delafossite CuAlO2 (R-3m), -3% biaxial strain in the (0001) plane; LDA; volume per atom: 9 Å^3/atom; vs observed: unstrained CuAlO2 (R-3m): volume 10.04 Å³/atom (diffraction)
B1 strontium oxide; r2SCAN; VRH shear modulus G: 60.23 GPa; Hill-averaged Young's modulus: 148.8 GPa; C11: 184.7 GPa; C12: 47.95 GPa; C44: 55.32 GPa; Poisson's ratio from the Hill-averaged bulk and shear moduli: 0.235; vs observed: shear modulus 58.1 GPa (298 K), Young's modulus 143 GPa (cubic, 293 K, polycrystal average from single-crystal data), C11 160.1 GPa (rock salt, single crystal), C12 46 GPa (298 K), C44 59.3 GPa (single crystal, 240 K), Poisson's ratio 0.21 (cubic, polycrystal, 293 K)
ZrGa₃ (I4/mmm, tetragonal); PBE; volume per atom: 18 Å^3/atom; vs observed: volume 17.21 Å³/atom (diffraction)
cubic perovskite potassium vanadium trifluoride; PBEsol (remark: not the ground state); crystal density: 3.520 g/cc; mean NN distance: 2.225 Å; lattice constant a: 4.109 Å; avg. NN distance at the V site (6 neighbors): 2.054 Å; vs observed: a = 4.131 Å (diffraction)